- Li2GeO3 (lithium metagermanate) (space group Cmc21, No. 36), -1.6% (001) biaxial strain: HSE06@PBE calculated electronic band gap 5.62 eV [lab value: unstrained Li2GeO3 (Cmc21): optical gap = 6.0 eV]
- Ge3N4 (trigermanium tetranitride) (space group P31c, No. 159): HSE06@PBE calculated electronic band gap 3.69 eV
- SnCdCu2O4 (space group P-31m, No. 162): LDA calculated electronic band gap 0.00 eV
- LiScSTe (space group Pmm2, No. 25): r²SCANh calculated electronic band gap 0.66 eV
- AlGaCu2O4 (space group P2/m, No. 10), at p = 10 GPa: PBE calculated electronic band gap 1.51 eV [lab value: CuAl0.5Ga0.5O2 (alloy, R-3m) at ambient pressure: band gap = 2.84 eV (optical absorption)]
- Mo3TaS5Te3 (space group Pm, No. 6): r²SCAN+D3(BJ) calculated electronic band gap 0.00 eV
- CdY2P2Br2 (space group R3m, No. 160), +1.5% (0001) biaxial strain: HSE06 calculated electronic band gap 1.22 eV
- CuPt-ordered AlGaAs2 (space group R3m, No. 160): HSE03 calculated electronic band gap 1.70 eV
- Cd4SeSTe2 (space group P2/m, No. 10): HSEsol calculated electronic band gap 0.00 eV
- SiTe2 (silicon ditelluride), free-standing 2D crystal: PBEsol calculated electronic band gap 0.00 eV
- delafossite CoPdO2 (space group R-3m): PBE+U calculated electronic band gap 0.00 eV [lab value: band gap = 0 eV (delafossite, metallic, no gap)]
- HfSr2GeO6 (space group Fm-3m, No. 225), same cell size and shape as Sr2HfSnO6: PBE calculated electronic band gap 2.91 eV
- PdCo2HfSi4 (space group Pm, No. 6), -0.75% (010) biaxial strain: PBE calculated electronic band gap 0.00 eV
- BiSbO4 (bismuth antimonate) (space group Cmmm, No. 65): HSE03 calculated electronic band gap 1.78 eV
- MgLi6O4 (space group P63mc, No. 186): PBE+D3(BJ) calculated electronic band gap 4.23 eV
- MoTiS4 (space group P-6m2, No. 187): HSE03 calculated electronic band gap 0.00 eV
- GaIn2ScN4 (space group Cm, No. 8): r2SCAN calculated electronic band gap 1.18 eV
- Fe6GaBi (space group P-6m2), no spin: PW91 calculated electronic band gap 0.00 eV
- WSiC2 (space group Cm, No. 8), +1% [100] uniaxial strain, lateral dimensions fixed: r2SCAN calculated electronic band gap 0.00 eV
- B20 cobalt monosilicide (space group P213, No. 198), at p = 4 GPa: PBEsol calculated electronic band gap 0.00 eV
- TaTe2 (tantalum(IV) telluride) (space group P63/mmc, No. 194): PBE calculated electronic band gap 0.00 eV [lab value: TaTe2 (C2/m): band gap = 0 eV (metallic, no gap)]
- Ge4SSe3 (space group Pm, No. 6), at p = 6 GPa: r2SCAN calculated electronic band gap 0.31 eV [lab value: GeS0.25Se0.75 (alloy, Pnma): band gap = 1.27 eV (nanostructure, diffuse reflectance)]
- MoSnSe2S2 (space group P3m1, No. 156): HSE06+D3(BJ) calculated electronic band gap 0.00 eV
- NaAgO (space group P4/nmm, No. 129): HSE06 calculated electronic band gap 0.57 eV